First-principles data

Task: estimate the GFN1-xTB (tight binding) result for face-centered cubic Pt.
Answer: volume per atom 17.3 Å^3/atom
Experimentally, Pt (Fm-3m) has a volume of 15.08 Å³/atom (diffraction).

Task: estimate the PET-OMat-S (machine-learned potential) result for ordered RuGe0.25Si0.75 (R3) (-1.5% isotropic strain within the (0001) plane).
Answer: volume per atom 13.3 Å^3/atom

Task: estimate the MACE-MPA-0 (machine-learned potential) result for MgMn6Ga6 (P6/mmm).
Answer: volume per atom 14.8 Å^3/atom

Task: estimate the r2SCAN result for ordered NiGe0.25Si0.75 (Amm2).
Answer: volume per atom 11.8 Å^3/atom

Task: estimate the PBE+D3(BJ) result for SbGaSe2Te (Cm) (-0.5% biaxial strain in the (100) plane).
Answer: volume per atom 25.4 Å^3/atom

Task: estimate the r2SCAN result for Si3GeSn2 (Imm2).
Answer: volume per atom 25.1 Å^3/atom

Q: What does PET-OMat-S (machine-learned potential) give for β-Y2Si2O7 (C2/m) (+3% uniaxial strain along [001])?
A: The volume per atom is 13.5 Å^3/atom.
In the lab, unstrained Y2Si2O7 (C2/m) shows a volume of 12.92 Å³/atom (280 K, diffraction).

Task: estimate the PBEsol result for ScZnInO4 (R3m).
Answer: volume per atom 12.6 Å^3/atom

Q: What does SevenNet-l3i5 (machine-learned potential) give for Ca2In2O5 (I4/mmm)?
A: The volume per atom is 15.7 Å^3/atom.

Task: estimate the PBE result for LaLuF6 (P2/m) ([010] axis strained uniaxially by +2.4%).
Answer: volume per atom 16.1 Å^3/atom

Task: estimate the SevenNet-0 (machine-learned potential) result for Ba2OTe (P3m1).
Answer: volume per atom 41.5 Å^3/atom
Experimentally, Ba2OTe (P4/nmm) has a volume of 31.49 Å³/atom (200 K, diffraction).

Task: estimate the r2SCAN result for Ir3Co7 (P3m1).
Answer: volume per atom 12.1 Å^3/atom